Simulation summary

Calculations on monoclinic Pb2SnSeTe2 in Cm with PBEsol yield a calculated smallest direct gap of 0.164 eV.
With HSE06@PBE, we obtain for orthorhombic In2GaP3 in Imm2 (under uniaxial strain of -1.6% in the [010] direction) a calculated smallest direct gap of 1.632 eV.
With r2SCAN, we obtain for 27R-SiC in R3m a calculated smallest direct gap of 3.622 eV. Measurements on SiC (cubic, F-43m) find a smallest direct gap of 6.0 eV (300 K).
With SCAN, we obtain for trigonal Al2GaN3 in P3m1 a calculated smallest direct gap of 3.548 eV. As measured, Al2GaN3 (alloy, P63mc) has a band gap of 4.87 eV (film, optical transmittance and reflectance).
Calculations on BaPbSn2O6 in Amm2 (-4.5% biaxial strain in the (100) plane) with GLLB-SC yield a calculated smallest direct gap of 4.354 eV.
Calculations on cubic Mg2LaNbO6 in Fm-3m with PBEsol yield a calculated smallest direct gap of 0.316 eV.
With PBE0@PBE, we obtain for trigonal W3MoSe7Te in P3m1 a calculated smallest direct gap of 2.317 eV.
With PBEsol, we obtain for trigonal CdMg7S6Te2 in P3m1 a calculated smallest direct gap of 0.694 eV.
Calculations on triclinic InAl2GaP3Sb in P1 with PBEsol yield a calculated smallest direct gap of 0.657 eV.
With PBEsol, we obtain for In2GaAlN4 in Cm (+0.8% biaxial strain in the (001) plane) a calculated smallest direct gap of 0.781 eV.
Calculations on orthorhombic Mg2TaSb3O12 in Cmm2 with HSE06@PBE yield a calculated smallest direct gap of 3.817 eV.
Calculations on monoclinic HfGe4SiN8 in C2/m (under uniaxial strain of -2.25% in the [001] direction) with HSE06@PBE yield a calculated smallest direct gap of 2.227 eV.